GW (G0W0 from PBE) gives wurtzite InP (P63mc) (+2% equibiaxial strain in (0001), other strain components zero) a calculated band gap of 1.14 eV. Experiment gives InP (P63mc) a band gap of 1.42 eV (nanostructure, 300 K, photoluminescence).
GGA-PBEsol predicts that Ge2N2O (Cmc21) has a volume of 13.9 Å³/atom. When Ge2N2O (Cmc21) is measured, the volume is 13.68 Å³/atom (diffraction).
rev-vdW-DF2 predicts that MoSn2S6 (molybdenum tin sulfide) (C2/m) has a density of states within about 0.2 eV of the Fermi level of 0.446 states/eV per atom, a spin polarisation near the Fermi level of 33.25 % and a largest spin moment on one atom of 0.483 μB.
GGA-PBEsol predicts that body-centered cubic V has a density of 6.532 g/cm³, a mean distance to the nearest neighbour of 2.562 Å, a lattice constant a of 2.959 Å and a mean distance from the V site to its 8 nearest neighbours of 2.562 Å. In the lab, it shows a density of 6100 kg/m³ (at STP) and a = 3.03 Å (bcc).